Q: What does vdW-DF-cx give for L12 TiPd3 [#221] (uniaxial [001] strain of +1.6%)?
A: The volume per atom is 14.6 A^3/atom.
In experiments on unstrained TiPd3 (Pm-3m), the volume is 13.94 Å³/atom (diffraction).

Q: What does GGA-PBE give for Pb [#225]?
A: The volume per atom is 31.9 A^3/atom.
Experimentally, Pb (Fm-3m) has a volume of 30.33 Å³/atom (diffraction).

Task: estimate the MACE-MPA-0 (machine-learned potential) result for rutile PtO2.
Answer: volume per atom 11.3 A^3/atom

Task: estimate the PET-OMat-S (machine-learned potential) result for rock-salt SrO [Fm-3m].
Answer: volume per atom 17.6 A^3/atom
Measurements on it find a volume of 17.01 Å³/atom (diffraction).

Q: What does GGA-PBE give for InAl2SbAs2 [#119]?
A: The volume per atom is 27.6 A^3/atom.

Task: estimate the PET-OMat-S (machine-learned potential) result for α-AlF3 [R-3c] (-3% biaxial strain in the (0001) plane).
Answer: volume per atom 11.0 A^3/atom
When unstrained AlF3 (R-3c) is measured, the volume is 10.92 Å³/atom (diffraction).

Q: What does CHGNet 0.3.0 (machine-learned potential) give for NaPF6 [#225]?
A: The volume per atom is 15.3 A^3/atom.
As measured, it has a volume of 13.79 Å³/atom (diffraction).

Q: What does GGA-PBE give for rutile GeO2 [P42/mnm]?
A: The volume per atom is 9.7 A^3/atom.
As measured, it has a volume of 9.22 Å³/atom (diffraction).

Q: What does GGA-PBEsol give for ZrGeO4 [#88]?
A: The volume per atom is 10.4 A^3/atom.
As measured, it has a volume of 10.41 Å³/atom (diffraction).

Q: What does GGA-PBEsol give for ZnO [F-43m] (at 4 GPa)?
A: The volume per atom is 11.5 A^3/atom.
When ZnO (P63mc) at ambient pressure is measured, the volume is 11.80 Å³/atom (diffraction).

Q: What does MEAM (force field) give for B2 CoAl (at 10 GPa)?
A: The volume per atom is 11.1 A^3/atom.

Q: What does PET-OMAD-S+D3(BJ) (machine-learned potential) give for B1 CaS (+1.5% (001) biaxial strain)?
A: The volume per atom is 22.0 A^3/atom.
Measurements on unstrained CaS (Fm-3m) find a volume of 23.03 Å³/atom (diffraction).

Q: What does WC give for rock-salt PbSe (uniaxial [001] strain of +1.5%)?
A: The volume per atom is 29.3 A^3/atom.
As measured, unstrained PbSe (Fm-3m) has a volume of 28.45 Å³/atom (120 K, diffraction).

Q: What does LAK give for ZnTe [F-43m]?
A: The volume per atom is 30.0 A^3/atom.
In the lab, it shows a volume of 28.22 Å³/atom (diffraction).

Task: estimate the r²SCAN result for TiMoC [P3m1].
Answer: volume per atom 12.5 A^3/atom

Q: What does PET-MAD-S 1.6 (machine-learned potential) give for HfNbSi [P3m1]?
A: The volume per atom is 19.0 A^3/atom.

Task: estimate the WC result for ordered Ga0.25Al0.75P0.5As0.5 [#115].
Answer: volume per atom 21.7 A^3/atom

Q: What does GGA-PBEsol give for delafossite YCuO2 [#166]?
A: The volume per atom is 15.1 A^3/atom.

Q: What does SCC-DFTB (tight binding) give for Ag?
A: The volume per atom is 19.3 A^3/atom.
Measurements on Ag (Fm-3m) find a volume of 16.87 Å³/atom (diffraction).

Q: What does GGA-PBE give for 3C-SiC [#216]?
A: The volume per atom is 10.5 A^3/atom.
Experiment gives it a volume of 10.35 Å³/atom (diffraction).

Q: What does PET-OMAD-S (machine-learned potential) give for Li2AgPb [#216]?
A: The volume per atom is 18.3 A^3/atom.
In experiments on it, the volume is 18.61 Å³/atom (diffraction).

Q: What does GGA-PBE give for TaGa3 [#139]?
A: The volume per atom is 16.2 A^3/atom.
When it is measured, the volume is 16.05 Å³/atom (diffraction).

Q: What does GGA-PBE give for TaN [#194]?
A: The volume per atom is 10.8 A^3/atom.
Measurements on it find a volume of 9.89 Å³/atom (diffraction).

Task: estimate the PET-OMat-S (machine-learned potential) result for antifluorite Na2S.
Answer: volume per atom 23.6 A^3/atom
As measured, Na2S (Fm-3m) has a volume of 23.39 Å³/atom (diffraction).

Task: estimate the PET-OMat-S (machine-learned potential) result for ordered Ga0.5Al0.5N [#166] (+2% (11-20) biaxial strain).
Answer: volume per atom 9.4 A^3/atom

Task: estimate the GGA-PBEsol result for α-Pt2Si (-3% (001) biaxial strain).
Answer: volume per atom 14.9 A^3/atom
In the lab, unstrained Pt2Si (I4/mmm) shows a volume of 15.49 Å³/atom (diffraction).

Q: What does rigid-ion Morse (force field) give for Ruddlesden-Popper Ba2SnO4 [I4/mmm] (+1.6% uniaxial strain along [001])?
A: The volume per atom is 16.5 A^3/atom.
Measurements on unstrained Ba2SnO4 (I4/mmm) find a volume of 16.17 Å³/atom (diffraction).

Task: estimate the rSCAN result for Cu3Au-type Pd3Sn.
Answer: volume per atom 16.1 A^3/atom
Experimentally, Pd3Sn (Pm-3m) has a volume of 15.61 Å³/atom (diffraction).

Q: What does PET-OMAD-S (machine-learned potential) give for Sc2Fe [I4/mcm]?
A: The volume per atom is 17.8 A^3/atom.

Task: estimate the r²SCAN result for La3CdHg2 [#164].
Answer: volume per atom 29.8 A^3/atom

Q: What does GGA-PBEsol give for InAlP2 [P-4m2] (-1.2% uniaxial strain along [100])?
A: The volume per atom is 22.6 A^3/atom.

Q: What does PET-OMAD-S (machine-learned potential) give for B2NP [P3m1] (+0.8% uniaxial strain along [1-100])?
A: The volume per atom is 8.7 A^3/atom.